{"formula": "MgSe", "sg": "P42/mnm", "case": "at 1.5 GPa", "xc": "PBEsol", "cell volume per atom [A^3/atom]": 26.3}
{"formula": "In2Al3N5", "sg": "R-3m", "case": "at 5 GPa", "xc": "PBEsol", "cell volume per atom [A^3/atom]": 9.8}
{"formula": "GaAlNP", "sg": "P3m1, trigonal", "xc": "r2SCAN", "cell volume per atom [A^3/atom]": 15.2}
{"formula": "BeCu2SnTe4", "sg": "I-4", "case": "-2.4% uniaxial strain along [100]", "xc": "PBEsol", "cell volume per atom [A^3/atom]": 26.2}
{"formula": "AuAlS2", "sg": "R-3m, rhombohedral", "xc": "LDA", "cell volume per atom [A^3/atom]": 18.6}
{"formula": "ZrSiP2", "sg": "Pm, monoclinic", "xc": "rVV10", "cell volume per atom [A^3/atom]": 17.5}
{"formula": "NbAs", "sg": "I41md", "expt.": "volume 17.39 Å³/atom (diffraction)", "xc": "PET-MAD-S 1.6 (machine-learned potential)", "cell volume per atom [A^3/atom]": 17.6}
{"formula": "Ti2TaSi6", "sg": "C222, orthorhombic", "xc": "r2SCAN", "cell volume per atom [A^3/atom]": 14.1}